DFT results

HSE06 predicts that a Si substitutional on Ge (Si_Ge) (site 1 of 2) in YGe2NbO8 (I-4m2, #119) (1 in 8) has a calculated largest gap near EF of 4.483 eV and a calculated HOMO-LUMO energy gap ΔEHL of 4.483 eV. B1WC gives a Cu substitutional on Ge (Cu_Ge) in ilmenite-type ZnGeO3 (1 in 8) a calculated largest gap near EF of 1.767 eV, a calculated HOMO-LUMO energy gap ΔEHL of 0.000 eV, a M_tot per cell of 1 Bohr magnetons and a max. atomic spin moment ms of 0.603 Bohr magnetons. r²SCAN+D3(BJ)-ATM gives LiO2 (P21/c) a calculated largest gap near EF of 0.510 eV and a calculated HOMO-LUMO energy gap ΔEHL of 0.510 eV. TASK gives Ga4NAs2Sb (I-42m, #121) a calculated largest gap near EF of 0.961 eV and a calculated HOMO-LUMO energy gap ΔEHL of 0.961 eV. HISS gives Si substituting for Mo in 3R-MoS2 (R3m) (1 in 12) a calculated largest gap near EF of 0.273 eV, a calculated HOMO-LUMO energy gap ΔEHL of 0.165 eV, a M_tot per cell of 2 Bohr magnetons and a max. atomic spin moment ms of 0.502 Bohr magnetons. HSEsol gives an Ag substitutional on Au (Ag_Au) in lanthanum gold antimonide La3Au3Sb4 (I-43d, #220) (1 in 12) a calculated largest gap near EF of 0.963 eV and a calculated HOMO-LUMO energy gap ΔEHL of 0.963 eV. In experiments on undoped La3Au3Sb4 (I-43d), the band gap is 0.15 eV (polycrystal, optical reflectivity). TM gives the magnesium zinc selenide MgZn2Se3 (I-4m2, #119) a calculated largest gap near EF of 1.897 eV and a calculated HOMO-LUMO energy gap ΔEHL of 1.897 eV. PBE0 gives zinc-blende SiC a calculated largest gap near EF of 2.949 eV and a calculated HOMO-LUMO energy gap ΔEHL of 2.949 eV. In the lab, it shows a band gap of 2.2 eV (3C, bulk). LDA predicts that neutral interstitial He (He_i) in rubidium carbide RbC (Pnma, #62) (32-atom cell) has a calculated largest gap near EF of 3.350 eV and a calculated HOMO-LUMO energy gap ΔEHL of 3.350 eV. HSE06 predicts that the titanium tungsten oxide TiWO5 (Pmm2, #25) has a calculated largest gap near EF of 1.401 eV and a calculated HOMO-LUMO energy gap ΔEHL of 1.401 eV. HSE06 predicts that a neutral vacant Sc site (Va_Sc) (site 2 of 2) in lithium scandium niobium oxide LiSc2NbO6 (R3, #146) (40-atom cell) has a calculated largest gap near EF of 2.725 eV, a calculated HOMO-LUMO energy gap ΔEHL of 2.310 eV, a M_tot per cell of 1 Bohr magnetons and a max. atomic spin moment ms of 0.799 Bohr magnetons. rev-vdW-DF2 gives a S substitutional on N (S_N) (next to 2 Ge and 1 Hf) in HfGeN2O (Cm, #8) (1 in 14) a calculated largest gap near EF of 1.740 eV and a calculated HOMO-LUMO energy gap ΔEHL of 0.000 eV. evGW@r²SCAN gives PbBrI (R-3m, #166) a calculated largest gap near EF of 3.327 eV and a calculated HOMO-LUMO energy gap ΔEHL of 3.327 eV. TASK gives Cs2HfF4Cl2 (C2/m) a calculated largest gap near EF of 7.445 eV and a calculated HOMO-LUMO energy gap ΔEHL of 7.445 eV. r2SCAN predicts that the barium indium phosphide Ba3In2P4 (C2/c, #15) has a calculated largest gap near EF of 1.528 eV and a calculated HOMO-LUMO energy gap ΔEHL of 1.528 eV. DD-RSH-CAM predicts that a neutral Cr vacancy in K2Cr2O7 (C2/c) (44-atom cell) has a calculated largest gap near EF of 4.713 eV, a calculated HOMO-LUMO energy gap ΔEHL of 4.713 eV, a M_tot per cell of 6 Bohr magnetons and a max. atomic spin moment ms of 1.776 Bohr magnetons. TASK predicts that chalcopyrite ZnSiP2 (I-42d) has a calculated largest gap near EF of 2.004 eV and a calculated HOMO-LUMO energy gap ΔEHL of 2.004 eV. Experimentally, it has a band gap of 2.13 eV (77 K, pseudodirect or indirect, weak, E perpendicular to c, possibly defect-related, absorption). r2SCAN predicts that a Ge substitutional on P (Ge_P) in Mg2BiPO6 (Cmcm, #63) (1 in 4) has a calculated largest gap near EF of 3.446 eV and a calculated HOMO-LUMO energy gap ΔEHL of 0.605 eV. r²SCAN+D4 gives a neutral Ba interstitial in Ba2MgB2S6 (C2/m) (33-atom cell) a calculated largest gap near EF of 2.292 eV and a calculated HOMO-LUMO energy gap ΔEHL of 2.292 eV. HSE06 gives an As substitutional on Sb (As_Sb) in Cs2PbSbH (P21/m, #11) (1 in 8) a calculated largest gap near EF of 0.758 eV and a calculated HOMO-LUMO energy gap ΔEHL of 0.758 eV. B1WC predicts that alpha-quartz SiO2 (P3221) has a calculated largest gap near EF of 7.459 eV and a calculated HOMO-LUMO energy gap ΔEHL of 7.459 eV. In experiments on it, the band gap is 9.0 eV (quartz, approximate). DD-PBE0 predicts that a Co substitutional on Mg (Co_Mg) in rock-salt MgSe (Fm-3m, #225) (1 in 27) (remark: doubtful) has a calculated largest gap near EF of 2.468 eV. When undoped MgSe (zinc blende, F-43m) is measured, the band gap is 4.05 eV (300 K). HSE12 predicts that Ga substituting for Sn (site 2 of 2) in Ca9Sn3O2 (P-3m1) (1 in 6) (remark: doubtful: the k-mesh, or the interpolation on it, may be too coarse) has a calculated largest gap near EF of 0.373 eV, a calculated HOMO-LUMO energy gap ΔEHL of 0.000 eV, a M_tot per cell of 0.500 Bohr magnetons and a max. atomic spin moment ms of 0.055 Bohr magnetons. HSE06 predicts that a Sb substitutional on Si (Sb_Si) (site 6 of 14) in GeSi7 (P1, #1) (1 in 28) has a calculated largest gap near EF of 0.985 eV and a calculated HOMO-LUMO energy gap ΔEHL of 0.000 eV.